Compound; Symmetry; System; Functional; Remark; Result; experiment
Ca7 F48 Li1 Mg16; P1; (1 2 0) facet; r²SCAN; may be polar; specific surface energy 0.68 J m⁻²; -
TiRu7O16; Immm; -; r²SCAN; -; "largest site-resolved magnetic moment 0.91 μ_B; magnetisation μ0M 0.09 T; abs(P(EF)) 2 %"; -
F4 In1 O2 Sb1; P2₁/c; (1 0 0) facet; r2SCAN+rVV10; from the mean of two faces 1.5 eV apart; "semilocal electron affinity χ = E_vac − EC 6.17 eV; VBM depth below vacuum (semi-local functional) 8.18 eV"; -
KNaNi2Rh2AlSi3; P4mm; -; r2SCAN+rVV10; -; "density ρ 4.59 g/cm³; energy relative to the most stable decomposition products 208 meV/atom; cohesion energy 4.56 eV atom⁻¹; DOS at the Fermi level 0.29 per eV per atom"; -
Ba2 O6 Th1 Zr1; P2₁/c; -; r²SCAN; -; formation energy per atom -3.59 eV atom⁻¹; -
AuReN2; P63/mmc; (10-12) surface; r²SCAN; -; specific surface energy 2.06 J m⁻²; -
Be1 Ge2 N4 Zn1; Pc; -; HSE; -; calculated bandgap 3.99 eV; -
spinel Y₂CdSe₄; Fd3̄m; (3 1 0) facet; r2SCAN+rVV10; -; specific surface energy 0.75 J m⁻²; -
Ge1 K1 O4 Sc1; Pnma; (0 1 0) facet; r2SCAN+rVV10; may be polar; specific surface energy 0.81 J m⁻²; -
Cs2 Te2 Zn1; C2/m; -; r2SCAN+rVV10; -; "Wulff shape elongation 1.05; equilibrium morphology flatness 1.62; dominant facet family's share of the equilibrium crystal shape (ECS) area 26 %; average surface energy of the equilibrium crystal shape 0.19 J m⁻²; 5 nm particle formation energy -0.937 eV atom⁻¹; sphericity of the Wulff shape 0.88"; -
Zr6GeSi; P-4; -; r²SCAN; -; total magnetic moment per atom 0.00 μB per atom; -
C54 TiSi2; Fddd; (101) surface; r²SCAN; -; specific surface energy 2.01 J m⁻²; -
B1 Ga1 Ni3 Tb1; P6/mmm; C interstitial (Cᵢ); r²SCAN; in a cell of 12 atoms; "binding energy of a single interstitial C atom -1.47 eV; change in cell volume induced by one extra carbon atom 8.7 Å³"; -
N2 Zr3; R3̄c; (112̄6) facet; r²SCAN; -; workfunction 2.93 eV; -
KBaPt3AuTl2In2; Pm; (101) surface; GGA-PBEsol; -; specific surface energy 0.63 J m⁻²; -
GaF3; R-3c; -; r2SCAN+rVV10; -; bulk modulus B 52 GPa; bulk modulus = 28 GPa (powder, angle-dispersive X-ray diffraction up to 10 GPa)
Cu3 Rh4 V1; C2/m; (0 0 1) facet; r²SCAN; -; workfunction 4.69 eV; -
N3 O2 P2 Sc1; P2₁/c; -; r²SCAN; -; total magnetic moment per atom 0.00 μB per atom; -
Hf1 S2 Si1 Ti1; P4/nmm; -; r²SCAN; the magnetic order is undecided; "largest site-resolved magnetic moment 0.54 μ_B; magnetisation μ0M 0.00 T; abs(P(EF)) 0.00 %; ferromagnetic stabilization energy relative to the lowest competing magnetic order -3 meV per magnetic atom"; -
LaSi (lanthanum monosilicide); I4₁/amd; -; revTPSS; -; total magnetic moment per atom 0.00 μB per atom; -
Na1 O4 Sr3 Tl1; R3̄m; -; the study of doping limits (r2SCAN+rVV10, against HSE06's band edges); -; n-type doping limit (E_CBM − EF) 0.98 eV; -
F5 Sn2 Tl1; P3; -; r²SCAN; -; "density ρ 5.65 g/cm³; energy relative to the most stable decomposition products 4 meV/atom; cohesion energy 3.92 eV atom⁻¹"; -
As1 Au1 Sr2; Fm3̄m; -; r2SCAN+rVV10; -; total magnetic moment per atom 0.00 μB per atom; -
As1 O1 Sm1 Zn1; R3̄m; -; HSE; -; volume 18.5 A^3/atom; -
brownmillerite Ca₂FeGaO₅; -; -; HSE06 (on a learned potential's structures, which DFT didn't relax again where its forces were small, with any size correction from that potential's own relaxations, and in HSE06's lattice); -; HSE06 diffusion barrier for interstitial hydrogen along the most favourable path 0.37 eV; -
Ba1 Cd1 Te4 Ti1; Ama2; Ta-for-Ti substitution (Ta_Ti); the study of a defect in HSE06 (with r2SCAN+rVV10's lattice and size correction); -; "Ta donor level below the conduction band minimum (HSE06) 0.76 eV; depth of the deepest CTL from the closest band edge (HSE06 hybrid functional) 0.76 eV"; -
HfSn2S6; P-31m; -; DD-RSH-CAM with spin-orbit coupling; -; calculated DD-RSH-CAM minimum direct gap minus fundamental gap 0.24 eV; -
Cs2 Pd3 Te4; Fmmm; -; DD-r2SCANH with spin-orbit coupling; -; calculated bandgap 1.26 eV; -
B1 Ba2 Ge1 N1 Pt1; Imm2; -; r2SCAN+rVV10; -; "average surface energy of the equilibrium crystal shape 0.43 J m⁻²; dominant facet family's share of the equilibrium crystal shape (ECS) area 70 %; equilibrium morphology flatness 4.17; Wulff shape elongation 1.09; 5 nm particle formation energy -0.833 eV atom⁻¹"; -
Mg1 N2 Zn2; P3̄m1; face: (0 0 1); GGA-PBEsol; -; "average surface energy of the equilibrium crystal shape 0.99 J m⁻²; dominant facet family's share of the equilibrium crystal shape (ECS) area 32 %; equilibrium morphology flatness 1.49; Wulff shape elongation 1; sphericity of the Wulff shape 0.90; 5 nm particle formation energy -0.175 eV atom⁻¹"; -
Ag1 Al1 Be1 Mg1 Te4; Pc; -; r2SCAN+rVV10; -; calculated bandgap 2.47 eV; -
Be1 Bi2 O9 Ta1 V1; Cm; -; r2SCAN+rVV10; -; "density ρ 8.22 g/cm³; energy relative to the most stable decomposition products 128 meV/atom; cohesion energy 5.72 eV atom⁻¹"; -